DFT results

[TM] tetragonal ZnMgTe2 (space group #115), +2.4% strain along the [001] axis, no transverse cell relaxation: calculated band gap = 1.8 eV
[HSE06 hybrid DFT] orthorhombic InB4N5 (space group #44): calculated band gap = 3.2 eV
[B1WC] rhombohedral Ga2O3 (space group #160), -1% equibiaxial strain in (0001): calculated band gap = 3.6 eV; vs expt.: unstrained Ga2O3 (beta, monoclinic, C2/m): band gap 4.85 eV
[r²SCAN+D4] triclinic Te2O3F2 (space group #2): calculated band gap = 3.9 eV
[optB86b-vdW+U] orthorhombic Zn4PbTe5 (space group #44), using the HgZn4Te5 cell parameters: calculated band gap = 1.0 eV
[r²SCAN+rVV10] monoclinic TaB3 (space group #12), using the VB3 cell parameters: calculated band gap = 0.0 eV
[HSEsol] wurtzite AlSb (space group #186): calculated band gap = 1.6 eV; vs expt.: AlSb (zincblende, F-43m): band gap 1.65 eV
[HSE06 hybrid DFT] rhombohedral Pb3GeSi10 (space group #160), using the Sn3GeSi10 cell parameters: calculated band gap = 0.0 eV
[r2SCAN meta-GGA] orthorhombic Al4AuPt5Ca2 (space group #65), ε_[001] = -0.75%, uniaxial: calculated band gap = 0.0 eV
[HSE06 hybrid DFT] hexagonal Ir3Mo (space group #194): calculated band gap = 0.0 eV
[HISS] wurtzite CdS (space group P63mc): calculated band gap = 2.7 eV; vs expt.: band gap 2.4 eV (greenockite)
[HSE06 hybrid DFT] In3Ga3As4P2 (space group P3m1): calculated band gap = 0.7 eV
[HSE06 hybrid DFT] tetragonal MoWSi4 (space group #123): calculated band gap = 0.0 eV
[r2SCAN meta-GGA] tetragonal Cu2LuLaO2Se2 (space group #99), +2% equibiaxial strain in (100): calculated band gap = 1.3 eV
[HSE06 hybrid DFT] tetragonal Co2TaB2 (space group #139), -2.25% equibiaxial strain in (110): calculated band gap = 0.0 eV
[DFT-LDA] KTlInTaSe4 (space group I222): calculated band gap = 1.6 eV
[DD-r²SCANH] orthorhombic CrAgO2 (space group #63): calculated band gap = 2.4 eV; vs expt.: CrAgO2 (R-3m): band gap 1.68 eV
[r2SCAN meta-GGA] Na2RbPS4 (space group I-42m): calculated band gap = 3.0 eV
[HSE06 hybrid DFT] hexagonal ZnAgY (space group #187): calculated band gap = 0.0 eV
[PBEsol+DMFT] trigonal SnGeTiO6 (space group #149), using the SnGeSiO6 cell parameters: calculated band gap = 4.7 eV
[TASK] rhombohedral Ga4InP2As3 (space group #160), -2.4% equibiaxial strain in (0001): calculated band gap = 1.7 eV
[HSE06 hybrid DFT] monoclinic AgLa3O6 (space group #10): calculated band gap = 2.5 eV
[DD-r²SCANH] monoclinic PdTlRbF3Br (space group #6), biaxially strained by +2% in the (001) plane, cell otherwise fixed: calculated band gap = 4.7 eV
[B3LYP] trigonal Al2GaAsSb2 (space group #156): calculated band gap = 0.7 eV
[LAK] LuSc3C2Cl4 (space group Pm): calculated band gap = 1.2 eV
[r²SCAN+rVV10] monoclinic RbO3 (space group #4): calculated band gap = 0.0 eV
[WC] orthorhombic Pd2Ta (space group #63), biaxially strained by +1.6% in the (001) plane, cell otherwise fixed: calculated band gap = 0.0 eV
[HSE06 hybrid DFT] orthorhombic Zn5Zr (space group #65): calculated band gap = 0.0 eV
[HSE06 hybrid DFT] trigonal AlGaIn2P4 (space group #156): calculated band gap = 1.5 eV; vs expt.: Al0.25Ga0.25In0.5P (alloy, F-43m): band gap 2.25 eV (disordered alloy, at direct-indirect crossover composition)
[DFT-LDA] Y2Pt3Si (space group R-3m): calculated band gap = 0.0 eV
[TASK] tetragonal Li6S2Se (space group #139), +1.5% equibiaxial strain in (001): calculated band gap = 4.8 eV
[GGA-PBEsol] orthorhombic TaNb2HfC4 (space group #47): calculated band gap = 0.0 eV